Q: What does WC give for rhombohedral silver bismuth selenide AgBiSe2 (R3m)?
A: The mean atomic volume is 29.7 Å3/atom.
In the lab, AgBiSe2 (R-3m) shows a volume of 24.77 Å³/atom (diffraction).

Q: What does r²SCAN give for tetragonal lanthanum palladium indium silicide LaPdIn2Si (I4mm)?
A: The mean atomic volume is 22.5 Å3/atom.

Q: What does GGA-PBEsol give for trigonal ordered In0.25Ga0.75P0.25As0.75 (P3m1)?
A: The enthalpy of formation is -0.26 eV/atom.

Task: estimate the PET-OMat-S (machine-learned potential) result for monoclinic intermetallic VPd6Au2 (C2/m).
Answer: mean atomic volume 15.6 Å3/atom

Q: What does GGA-PBEsol give for B3 ZnO (sheared by +1.12% between the [110] and [001] axes)?
A: The average nearest-neighbor distance is 1.970 Å, the smallest first-neighbour distance of oxygen is 1.970 Å and the longest center-to-vertex distance in the O coordination polyhedron is 1.971 Å.

Q: What does DFT-LDA give for a 2D sheet of ScGeBiTe4 (isotropic in-plane strain of +1.5%)?
A: The hole effective mass (harmonic mean over directions) is 0.560 m0.

Q: What does GGA-PBEsol give for Zr4FeCu3 (P4/mmm)?
A: The density of electronic states g(E) within roughly 0.2 eV on either side of the Fermi level is 1.084 states/eV per atom, the spin polarization ratio near the Fermi energy is 8.22 %, the VRH shear modulus G is 32.55 GPa, the Hill-averaged Young's modulus is 90.43 GPa, the elastic modulus C11 is 169.6 GPa and the elastic modulus C12 is 116.4 GPa.

Q: What does r²SCAN+D3(BJ) give for triclinic C24H15BiF6O8S8 (P-1)?
A: The enthalpy of formation is -0.46 eV/atom.

Q: What does GGA-PBEsol give for V2Ti2O7 (C2/m)?
A: The magnetic moment is 0.36 Bohr magnetons per atom.

Task: estimate the GGA-PBEsol result for orthorhombic intermetallic YZn2In (Cmcm).
Answer: mean atomic volume 19.6 Å3/atom

Q: What does r²SCAN give for trigonal ordered Pt2CuSe1.5S1.5 (P3m1) (in the Pt4Ag2Se3S3 lattice)?
A: The density of electronic states g(E) within roughly 0.4 eV on either side of the Fermi level is 0.319 states/eV per atom.

Task: estimate the GLLB-SC result for orthorhombic lithium bismuth antimonide Li9BiSb2 (Immm) ((001) in-plane biaxial strain of -0.75%) (remark: doubtful).
Answer: effective mass of electrons 0.35 m0

Task: estimate the MACE-MPA-0 (machine-learned potential) result for rhombohedral intermetallic Lu2Fe17 (R-3m).
Answer: wavenumber of the lowest-lying optical phonon at the Brillouin zone centre (negative if imaginary) 66.01 cm-1

Q: What does optB88-vdW give for Sn6H16O4P2 (P-1)?
A: The effective mass of electrons is 0.54 m0.

Task: estimate the HSE06+D3 result for triclinic C16H11N3 (P-1) (at p = 1 GPa).
Answer: mean atomic volume 9.1 Å3/atom
In the lab, C16H11N3 (P-1) at ambient pressure shows a volume of 9.89 Å³/atom (293 K, diffraction).

Task: estimate the HSE result for monoclinic intermetallic MoRuCo (P2_1/m) (remark: doubtful: it includes the strain energy of another functional's geometry).
Answer: enthalpy of formation 0.35 eV/atom